At the PBE level, a (100) slab of Au [I4/mmm, #139] (15.2 Å thick) shows a density of states within about 0.2 eV of the Fermi level of 0.311 states/eV per atom.
According to PBE, the (11-20) surface of SnSi3 [P3m1] (4.0 Å film, hydrogen-capped) has an ionization potential of 5.55 eV.
According to TPSS, ordered Hf0.5Zr0.5O2 [Cmmm, #65] (remark: doubtful: it includes the strain energy of another functional's geometry) has a formation energy of -3.51 eV/atom.
At the PBE+D3(BJ) level, a sheet of beta-ZrNCl (2-layer) shows a cleavage energy of 0.29 J/m2.
At the vdW-DF-cx level, a sheet of BN [P-6m2, #187] (1 ML) shows an ionization potential of 6.01 eV.
According to r²SCAN, B_Al in γ-TiAl [P4/mmm, #123] (B doping level: 25%) has a lattice constant a of 2.738 Å, a lattice constant c of 3.926 Å, a mean distance from the doped site to its 12 nearest neighbours of 2.751 Å and a change in volume per atom of -8.405 %.
At the r2SCAN+SOC level, In_Sb in Th2SbN2 [I4/mmm, #139] ((001)-oriented, in-plane biaxial strain of -2%, 1 of 5 sites doped) (remark: doubtful: it includes the strain energy of another functional's geometry) shows a substitution energy of 1.23 eV.
According to PET-OMAD-S (machine-learned potential), the (100) surface of Zn5S2Se3 [I-4m2] (4.0 Å film) has a surface energy of 0.36 J/m2.
According to HSE06@PBE, AlGa2B3N3P3 [P31m, #157] has a calculated band gap of 1.54 eV.
At the PET-MAD-S 1.6 (machine-learned potential) level, Ta2Mo [Fmmm] shows a formation energy of -0.06 eV/atom.
At the PBE level, Cs5Sr2Sb3 [I4/mmm, #139] shows a formation energy of -0.58 eV/atom.
According to PBEsol, Ti2FeNi3O8 [C2/m, #12] has a magnetic moment of 0.57 μB/atom.
According to SCAN, CdCl2 [R-3m, #166] (remark: doubtful: it includes the strain energy of another functional's geometry) has a formation energy of -1.36 eV/atom. Experimentally, it has a formation enthalpy of -392 kJ/mol (trigonal).
According to PBEsol, a (11-20) slab of Li5Mg [P-6m2, #187] (6.1 Å thick) has a work function of 3.03 eV.
At the PBEsol level, SnSi2Ge3 [P3m1] shows a lowest optical phonon at the zone centre (negative if imaginary) of 48.52 cm⁻¹.
According to PET-OMat-S (machine-learned potential), beta-Zn2V2O7 [C2/m] has a volume of 12.6 Å³/atom. In experiments on Zn2V2O7 (C2/m), the volume is 12.71 Å³/atom (diffraction).